{"compound": "Y2Co3Ru3Ni4", "space_group": "P6/mmm, No. 191", "system": "periodic 2/2 multilayer", "method": "DFT-PBEsol", "electronic density of states near the Fermi level (within about 0.4 eV) [states/eV per atom]": 1.238, "electron spin polarization in an energy window around EF [%]": -33.30, "largest local magnetic moment (spin contribution) [μB]": 1.446}
{"compound": "CeS2", "space_group": "Fm-3m, No. 225", "experimental value": "CeS2 (Pnma): volume = 22.42 Å³/atom (diffraction)", "method": "DFT-r2SCAN", "volume per atom [Å3/atom]": 23}
{"compound": "WNi3", "space_group": "P4/mmm", "method": "DFT-r2SCAN", "remark": "doubtful: the cells may be in different spin or electronic states, so their differences needn't come from the stated change", "formation energy per atom [eV atom⁻¹]": 0.1}
{"compound": "C15 NbCr2", "method": "DFT-HSE06", "calculated band gap [eV]": 0.0}